compound & space group & system & experiment & theory & remark & atomic volume [Å³ per atom] \\
\hline
Os2PO5 & I41/amd & - & - & DFT-PBEsol & - & 12 \\
InRu$_2$Y$_3$ & P4/mmm & - & - & HSE12s+SOC & - & 22 \\
C$_2$H$_6$Zn & P2$_1$/c & - & volume = 10.61 Å³/atom (150 K, diffraction) & rVV10 & - & 10 \\
GaInMgO$_4$ & R3m & - & - & SCAN+rVV10 & - & 12 \\
Pb3O4 & Pbam & +1% uniaxial strain along [100] & unstrained Pb3O4 (P42/mbc): volume = 18.20 Å³/atom (293 K, diffraction) & DFT-r2SCAN & - & 17 \\
Hf$_3$S$_8$Zr & R$\bar{3}$m & - & - & r2SCAN+D3(BJ) & - & 23 \\
Pb5MgSe3Te3 & P3m1 & -1.5% biaxial strain in the (11-20) plane & - & DFT-r2SCAN & - & 30 \\
Nb5WCo4 & P4/mmm & - & - & DFT-HSE06 & - & 14 \\
AsZr$_3$ & I$\bar{4}$ & - & - & PET-OMat-S (machine-learned potential) & - & 21 \\
β-WB & Cmcm & +0.8% uniaxial strain along [010] & unstrained WB (I41/amd): volume = 10.27 Å³/atom (diffraction) & PET-OMat-S (machine-learned potential) & - & 11 \\
α-O$_4$TeV & - & +1% (100) biaxial strain & unstrained O4TeV (P21/c): volume = 12.78 Å³/atom (diffraction) & DFT-PBEsol & - & 12 \\
Co$_2$NbNiSi$_5$ & P3m1 & - & - & GFN1-xTB (tight binding) & - & 15 \\
BST50 & P4mm & - & - & DFT-PBEsol & - & 12 \\
Ga$_2$GeMn$_5$ & I$\bar{4}$m2 & +1% (001) biaxial strain & - & MACE-MPA-0 (machine-learned potential) & not the ground state & 13 \\
CoPd$_5$Pt$_2$ & I4/mmm & - & - & EAM (force field) & - & 14 \\
BaCdLaSrTe$_4$ & P2/m & - & - & DFT (LDA) & - & 34 \\
CeOPZn & R$\bar{3}$m & - & - & MACE-MPA-0 (machine-learned potential) & - & 18 \\
AlAuSr$_2$ & Amm2 & - & - & r2SCAN+SOC & - & 32 \\
TiRu2MoN4 & P-3m1 & at 12 GPa & - & DFT-PBEsol & - & 9 \\
Sr2PbO4 & P21/c & - & Sr2PbO4 (Pbam): volume = 15.47 Å³/atom (diffraction) & DFT-r2SCAN & - & 17 \\
kesterite-type CZTS & - & under uniaxial strain of -1.2% in the [110] direction & unstrained Cu2ZnSnS4 (I-4): volume = 20.02 Å³/atom (293 K, diffraction) & vdW-DF2 & - & 23 \\
Fe$_3$N$_8$ & R$\bar{3}$m & parallel spins & - & DFT-PBEsol & - & 9 \\
Cu2Li2MoO4 & C2/m & - & - & DFT-PBEsol & - & 10 \\
Sc6O & P-31m & -3.6% biaxial strain in the (0001) plane & - & SevenNet-l3i5 (machine-learned potential) & - & 20 \\
GaAl2Sb3 & P63mc & - & - & DFT-r2SCAN & - & 29 \\
double perovskite Ba$_2$MoNiO$_6$ & Fm$\bar{3}$m & - & volume = 13.03 Å³/atom (diffraction) & CHGNet 0.3.0 (machine-learned potential) & not the ground state & 14 \\
NaBiCl6 & R-3m & - & - & DFT-PBEsol & - & 32 \\
B$_2$Ga$_2$Ru$_3$ & Cmmm & - & - & DFT-HSE06 & - & 11 \\
STe$_5$Y$_4$ & C2/m & - & - & MACE-MPA-0 (machine-learned potential) & - & 34 \\
Hf2Cu2GaSiAs2 & P-4m2 & - & - & HISS & - & 16 \\
BaO$_4$Pb$_3$ & Cmmm & - & - & mBEEF & - & 19 \\
TiMo3S6Te2 & P3m1 & -0.8% biaxial strain in the (0001) plane & - & r2SCAN+D3(BJ) & - & 20 \\